## PbSnO3 in Amm2, +0.75% biaxial strain in the (010) plane
PET-MAD-S 1.6 (machine-learned potential) results
mean atomic volume: 14 Å³/atom
measured: unstrained PbSnO3 (Fd-3m): volume 15.39 Å³/atom (diffraction)

## CoP₂O₆ in C2/c
MACE-MPA-0 (machine-learned potential) results
mean atomic volume: 12 Å³/atom